| compound | space group | case | theory | remark | result | experiment |
|---|---|---|---|---|---|---|
| AuCa2Sr | P4mm | - | HSEsol | - | density of states within about 0.2 eV of the Fermi level 0.702 states/eV per atom; mean Fermi velocity 4.315 10⁵ m/s | - |
| ordered Mg0.25Hg0.75S0.5Te0.5 | R3m | - | vdW-DF2 | without LO-TO splitting | highest zone-center phonon frequency 242 cm⁻¹ | - |
| Ag3AuLa2Si4 | C222 | at 4.5 GPa | PBEsol | without LO-TO splitting | highest zone-center phonon frequency 456 cm⁻¹ | - |
| D022 vanadium trialuminide | - | - | vdW-DF-cx | without LO-TO splitting | highest zone-center phonon frequency 395 cm⁻¹ | - |
| AgGaS2 (silver gallium sulfide) | R3m | - | r²SCAN | - | volume 19.1 Å³ per atom | AgGaS2 (I-42d): volume 21.15 Å³/atom (diffraction) |
| ordered Ba0.5Sr0.5ZnSn | P-3m1 | - | PET-OMat-S (machine-learned potential) | - | formation energy -0.52 eV per atom | - |
| AlCuRu2 | R-3m | - | PBEsol | - | volume 13.2 Å³ per atom | - |
| CoSiTa | Cmcm | - | HSE06 | doubtful: it includes the strain energy of another functional's geometry | formation energy -0.52 eV per atom | - |
| Cs2H6NaSc | Fm-3m | - | PBEsol | - | bulk modulus 21 GPa | - |
| ordered Hg0.25Cd0.25Zn0.5Te | P-4m2 | - | mBJ | - | mean electron effective mass 0.13 electron masses | - |
| L10 PdCu | P4/mmm | - | PET-OMAD-S (machine-learned potential) | - | formation energy -0.11 eV per atom | PdCu (Pm-3m): formation enthalpy -25.3 kJ/mol |
| AgBa2Si | R3m | - | MS-B86bl | - | volume 41.9 Å³ per atom | - |
| Br2Cl4PdSe2 | P-1 | at 2 GPa | PET-OMAD-S+D3(BJ) (machine-learned potential) | - | lowest optical phonon at the zone centre (negative if imaginary) 49.86 cm⁻¹ | - |
| antiperovskite Ca3OSn | Pm-3m | -3% uniaxial strain along [111] | HSE06 | - | calculated smallest direct gap 0.376 eV; energy relative to the unstrained cell 8.421 meV/atom; uniaxial stress, positive in tension -4.053 GPa | - |
| CdZn2In2O6 | R3m | -1.5% biaxial strain in the (11-20) plane | DSH | - | calculated smallest direct gap 3.049 eV | - |
| MgSn4Se5 | C2/m | - | SevenNet-l3i5 (machine-learned potential) | - | shear modulus (Hill average) 21.73 GPa; Young's modulus (Hill average) 56.43 GPa; Poisson's ratio (Hill average) 0.298; longitudinal speed of sound in a polycrystal 3.685 km/s; transverse speed of sound in a polycrystal 1.976 km/s; elastic Debye temperature 219.9 K | - |